| Compound | Symmetry | Theory | Remark | Theoretical band gap with SOC [eV] | experiment |
|---|---|---|---|---|---|
| La₂Rh₄SnGe₃ (lanthanum rhodium tin germanide) | P-4m2 | DFT-r2SCAN | - | 0.00 | - |
| YAu₄Al₈Si (yttrium gold aluminum silicide) | I4/mmm | DFT-r2SCAN | - | 0.00 | - |
| Ni-Au compound Ni₂Au | Fd-3m | DFT-r2SCAN | - | 0.00 | - |
| Y-Pd-Sn compound YPd₆Sn | P4/mmm | DFT-r2SCAN | - | 0.00 | - |
| LaY2Ir7Cu2 | R-3m | DFT-r2SCAN | - | 0.00 | - |
| PbTaS₂ (lead tantalum sulfide) | P6₃/mmc | DFT-HSE06 | - | 0.00 | band gap = 0 eV (a metal, no gap) |
| Ca2Sc2Pb2O | I4/mmm | DFT-r2SCAN | - | 0.00 | - |
| Ta-Zn compound TaZn₁₆ | Cmcm | DFT-r2SCAN | - | 0.00 | - |
| Zr-Nb-Ir compound ZrNbIr₆ | P4/mmm | DFT-r2SCAN | - | 0.00 | - |
| Cu-Sn compound Cu₅Sn₄ | P2₁/c | DFT-r2SCAN | - | 0.00 | - |
| Sn3AsSe6 | P21/m | DFT-HSE06 | - | 0.00 | - |
| CoRhTe₄ (cobalt rhodium telluride) | P2/m | r2SCAN+rVV10 | - | 0.00 | - |
| CoPt3 | R-3m | DFT-r2SCAN | - | 0.00 | - |
| Y3IrIn3Si2 | P-62m | DFT-r2SCAN | - | 0.00 | - |
| Hf₂PdP₂ (hafnium palladium phosphide) | P6₃/mmc | DFT-r2SCAN | - | 0.00 | - |
| Pd5Pt5Cu2 | C2/m | DFT-r2SCAN | - | 0.00 | - |
| Ca₃Mn₂SbO₉ | P-1 | r2SCAN+U | - | 0.00 | - |
| Mg-Co-Sn compound MgCo₂Sn₂ | Pmmn | DFT-r2SCAN | - | 0.00 | - |
| Cs3TlU2Te6 | C2/m | r2SCAN+rVV10 | - | 0.07 | - |
| Ba-Sr-Ag-Sn compound BaSr₂Ag₂Sn₂ | R-3m | DFT-HSE06 | - | 0.00 | - |
| BiCuS (bismuth copper sulfide) | Pnma | DFT-r2SCAN | - | 0.00 | - |
| Ba₂AlSnS₅ (barium aluminum tin sulfide) | Cmc2₁ | r2SCAN+rVV10 | - | 0.00 | - |
| Zr₂NiPtCu₂In₂ | P-4m2 | DFT-r2SCAN | - | 0.00 | - |
| Ni-Pd-Pt compound Ni₂PdPt | P4/mmm | DFT-r2SCAN | - | 0.00 | - |
| Hf-Co-Zn compound HfCo₈Zn₃ | P3m1 | DFT-r2SCAN | - | 0.00 | - |
| La₅BiAs₄ (lanthanum bismuth arsenide) | I4/mmm | DFT-HSE06 | - | 0.00 | - |
| Mg-In-Sn compound Mg₃In₃Sn₂ | Pmmm | DFT-r2SCAN | - | 0.00 | - |
| Zr₆MoTe₂ (zirconium molybdenum telluride) | P-62m | DFT-r2SCAN | - | 0.00 | - |
| HgMnF₂ (mercury manganese fluoride) | R-3m | r2SCAN+U+rVV10 | - | 0.00 | - |
| Sc₆ZnSb₂ (scandium zinc antimonide) | P-62m | DFT-r2SCAN | - | 0.00 | - |
| Li-Mg-Pd-Sn compound Li₂MgPd₂Sn₂ | R-3m | DFT-r2SCAN | - | 0.00 | - |
| DyPtGe₂ (dysprosium platinum germanide) | Immm | DFT-r2SCAN | 4f levels left out | 0.00 | - |